Simulation summary

Formula  Space group  observed  Functional  Cell volume per atom [A^3/atom]
anti-NiAs-type NbN  -  volume = 10.55 Å³/atom (diffraction)  DFT-PBE  10.8
hexagonal CuS  -  volume = 16.82 Å³/atom (55 K, diffraction)  PET-OMat-S (machine-learned potential)  17.1
In₂AlGaP₂As₂  Fmm2  -  rev-vdW-DF2  24.9
stishovite (SiO2)  P42/mnm  volume = 7.76 Å³/atom (diffraction)  DFT-PBEsol  7.9
Zn₂Cd₃In₃  P1  -  PET-OMat-S (machine-learned potential)  23.2
NaBiS2  R-3m  -  PET-OMat-S (machine-learned potential)  24.4
Sn₃GeTe₃Se  R3m  -  PET-OMat-S (machine-learned potential)  31.6
CdInAlO₄  R3m  -  SevenNet-0+D3(BJ) (machine-learned potential)  12.5
AlGa₃O₆  R3  -  DFT-PBE  9.8
Na3CuO2  R-3c  -  DFT-PBE  15.2
Mn₂CoO₃  Immm  -  PET-OMat-S (machine-learned potential)  11.0
Co₂GaAs  P2₁  -  SevenNet-l3i5 (machine-learned potential)  12.6
AgCuSn  I4/mmm  -  DFT-r2SCAN  18.4
ZnGaAlO4  Imma  -  DFT-PBEsol  9.9
PtCu3  Pm-3m  -  DFT-PBEsol  12.3
GeSiN2O  Cc  -  DFT-PBEsol  13.0